* triclinic CaPb2O5 in P-1, no. 2: r²SCAN enthalpy of formation -1.59 eV/atom
* tetragonal CaSbNO2 in I4/mcm, no. 140: GGA-PBEsol enthalpy of formation -1.45 eV/atom
* Cu2CdSiSe4 in I-42m: WC enthalpy of formation -0.36 eV/atom
* ZrPt2S4Te2 in C2/m: HSE06+D3(BJ) (remark: doubtful: it includes the strain energy of another functional's geometry) enthalpy of formation -0.67 eV/atom
* monoclinic Mg3Cd2Zn3O8 in Cm, no. 8: WC (remark: doubtful: it includes the strain energy of another functional's geometry) enthalpy of formation -1.77 eV/atom
* Cs2K2CdAsP in R-3m, R-3m order with 0% unlike pairs: PET-OMAD-S (machine-learned potential) enthalpy of formation -0.37 eV/atom
* SrPd4O8 in R-3m: MACE-MPA-0 (machine-learned potential) enthalpy of formation -0.93 eV/atom
* Pb4MgS2Se3 in R-3m: HSE enthalpy of formation -0.73 eV/atom
* rhombohedral Au3In2 in R-3m, no. 166: PET-MAD-S 1.6 (machine-learned potential) (remark: doubtful: it relaxed to a cell whose proportions differ from the given one's by over 8%) enthalpy of formation -0.15 eV/atom
* CuVAl in I4mm: RPA@PBEsol (remark: doubtful: it includes the strain energy of another functional's geometry) enthalpy of formation -0.15 eV/atom
* Sn2SSe3 in Cm, Cm order with 46% unlike pairs: r2SCAN+D3(BJ) enthalpy of formation -0.36 eV/atom
* tetragonal Na2BaSiSe4 in I-42m, no. 121: WC enthalpy of formation -1.26 eV/atom
* monoclinic InAlPSb in P21/m, no. 11: PET-OMat-S (machine-learned potential) enthalpy of formation -0.09 eV/atom
* tetragonal Co2PdFe9 in P4/mmm, no. 123: GGA-PBEsol enthalpy of formation 0.01 eV/atom
* monoclinic CoFe4Ni3 in C2, no. 5: GGA-PBEsol enthalpy of formation 0.01 eV/atom
* trigonal HfMoS3Te in P3m1, no. 156: r2SCAN+rVV10 enthalpy of formation -0.96 eV/atom
* rhombohedral Na3VTe4 in R3m, no. 160: MACE-MPA-0+D3(BJ) (machine-learned potential) enthalpy of formation -0.54 eV/atom
* cubic SnTiF6 in Fm-3m, no. 225: LDA enthalpy of formation -3.23 eV/atom
* LiSc2CSn in P4/mmm: GGA-PBEsol enthalpy of formation -0.51 eV/atom
* monoclinic Cs2Rb2AuBr2Cl in P2/m, no. 10: LDA enthalpy of formation -1.64 eV/atom
* tetragonal MoCo2Ni in I4/mmm, no. 139: MACE-MPA-0 (machine-learned potential) enthalpy of formation -0.02 eV/atom
* trigonal ScAl6BP8 in P3m1, no. 156: r²SCAN enthalpy of formation -0.62 eV/atom
* tetragonal Ni3Al in I4/mmm, no. 139: OFR2 enthalpy of formation -0.39 eV/atom; vs expt.: Ni3Al (L1_2, Pm-3m): formation enthalpy -36.6 kcal/mol
* cubic Ba2AlNbO6 in Fm-3m, no. 225: SevenNet-0+D3(BJ) (machine-learned potential) enthalpy of formation -3.01 eV/atom
* orthorhombic Li2CaPH in Cmcm, no. 63: GGA-PBEsol enthalpy of formation -0.76 eV/atom
* CrFe2Al in F-43m: r2SCAN-L enthalpy of formation -0.02 eV/atom
* tetragonal Pt5GeP in P4/mmm, no. 123: WC (remark: doubtful: it includes the strain energy of another functional's geometry) enthalpy of formation -0.32 eV/atom
* trigonal SrBi2Se6 in P-31m, no. 162: GGA-PBEsol enthalpy of formation -0.42 eV/atom
* orthorhombic ZrTiO4 in Pmmm, no. 47: SevenNet-0 (machine-learned potential) enthalpy of formation -3.14 eV/atom; vs expt.: ZrTiO4 (alloy, Pbcn): formation enthalpy -2024 kJ/mol (298.15 K, oxide-melt solution calorimetry)
* tetragonal P2O2Te in I4/mmm, no. 139: r²SCAN enthalpy of formation -0.04 eV/atom
* orthorhombic Zr3V3Ir2 in Pmm2, no. 25: PET-MAD-S 1.6 (machine-learned potential) enthalpy of formation -0.36 eV/atom
* monoclinic AlGa3Sn4S4 in Pm, no. 6: HSE (remark: doubtful: it includes the strain energy of another functional's geometry) enthalpy of formation -0.37 eV/atom